UNiSb (F-43m) was studied in PBE, where its net magnetic moment equals 0.00 μB per atom.

Within r2SCAN, YMg2Ir3 (P-3m1) is found to have a net magnetic moment of 0.00 μB per atom.

MgBe2As2 (P-3m1) was studied in r2SCAN, where its shear modulus equals 53 GPa and its Young's modulus equals 130 GPa.

Within r2SCAN, KYF4 (potassium yttrium tetrafluoride) (Cmcm) is found to have a volume of 19.7 Å³ per atom. Measurements on KYF4 (P32) find a volume of 15.83 Å³/atom (293 K, diffraction).

elpasolite Rb2NaYF6 (Fm-3m) was studied in mBJ, where its calculated excess of the least direct gap over the band gap in mBJ equals 0.00 eV.

Within r²SCAN+rVV10, Tl2HgBr4 (Fd-3m) is found to have a formation energy of -0.71 eV per atom.

grimaldiite (chromium oxyhydroxide) (R-3m) was studied in r²SCAN+U, where its formation energy equals -1.91 eV per atom. As measured, CrO2H (phase not stated) has a formation enthalpy of -1.95 eV/atom (298 K).

RbMnCl3 (rubidium manganese trichloride) (Pm-3m) was studied in a test of r²SCAN's magnetic order (no splitting calculated), where its mean altermagnetic splitting in HSE06 equals 0.000 eV.

LiMgSn (F-43m) was studied in PBE, where its formation energy equals -0.17 eV per atom.

LiIn2AlF6 (Fm-3m) was studied in HSE06, where its calculated band gap equals 3.92 eV.

ZrCl4 (zirconium tetrachloride) (P2/c) was studied in r²SCAN+rVV10, where its volume equals 27.2 Å³ per atom. Measurements on it find a volume of 27.82 Å³/atom (diffraction).

GeNBr (Pca2_1) was studied in r²SCAN+rVV10, where its formation energy equals -0.41 eV per atom.

TbMg7 (R-3m) (no spin) was studied in PBE, where its bulk modulus equals 36 GPa.

Within PBE, MnF3 (manganese(III) fluoride) (Pm-3m) is found to have a density of 3.22 g/cm³, an energy above competing phases of -92 meV/atom, a cohesive energy of 4.29 eV/atom and a states at Fermi level of 0.14 per eV per atom. In the lab, MnF3 (C2/c) shows a cohesive energy of 4.12 eV per atom (heats of formation). In the lab, MnF3 (triclinic, distorted rhombohedral, P-1) shows a density of 3.66 g/cm³ (powder, X-ray diffraction).

Within r2SCAN, SrTlP (P63/mmc) is found to have a volume of 27.8 Å³ per atom.

Within PBE, Dy2PtAu3In2 (Pn-3m) is found to have a density of 13.26 g/cm³, an energy above competing phases of 30 meV/atom and a states at Fermi level of 0.47 per eV per atom.

The (11-20) surface plane of La3BN4 (R-3c) (against: water) was studied in band alignment in DD-RSH-CAM (as a correction to r²SCAN), where its margin for making hydrogen at pH 7 by DD-RSH-CAM equals 3.16 eV, its margin for making oxygen at pH 7 by DD-RSH-CAM equals -2.18 eV and its limiting margin for splitting neutral water by DD-RSH-CAM equals -2.18 eV.

Within r²SCAN+U, Ca3Fe2O5 (C2) is found to have a volume of 12.3 Å³ per atom.

Within r2SCAN, MnO (P42/mnm) is found to have a calculated least direct gap of 0.73 eV.

Gd2MgSi2 (P4/mbm) was studied in r2SCAN, where its net magnetic moment equals 0.00 μB per atom.

Within r²SCAN+U, K2MnV2O7 (R-3m) is found to have a calculated band gap of 2.52 eV.

Within r²SCANh, Ac2FeCrO6 (R-3) is found to have a formation energy of -3.05 eV per atom.

Li3Al2H8(BH4) (Cmc2_1) was studied in r2SCAN, where its density equals 0.71 g/cm³ and its cohesive energy equals 2.80 eV/atom.

NdN (neodymium nitride) (P6_3mc) was studied in PBE (remark: 4f moments left out), where its net magnetic moment equals 0.00 μB per atom. When NdN (NaCl type, Fm-3m) is measured, the saturation moment per atom is 1.55 μB (0 K).

Within r²SCAN+rVV10, Li2TeO4 (lithium tellurate) (Imma) is found to have a net magnetic moment of 0.00 μB per atom.

Within r²SCAN+rVV10 fit to orders, mean field, NaMnSb (P4/nmm) (transition: Néel) is found to have a mean-field Néel temperature by the fit to orders of 1095 K.

Ge2HS4Cl (P1) was studied in r²SCAN+D4, where its formation energy equals -0.47 eV per atom.

Fe2GeO4 (Fd-3m) was studied in r²SCAN+rVV10, where its formation energy equals -1.59 eV per atom.

Within r²SCAN+U, MnSeO3 (manganese selenite) (Pnma) is found to have a density of 4.87 g/cm³ and an energy above competing phases of 10 meV/atom.

Tl2Cu2HfTe4 (C222) was studied in r²SCAN+rVV10, where its energy above competing phases equals 35 meV/atom.

ScSbO4 (Cmmm) was studied in PBE, where its net magnetic moment equals 0.00 μB per atom.

ThSbTe (I4/mmm) was studied in r²SCAN+rVV10, where its formation energy equals -1.21 eV per atom.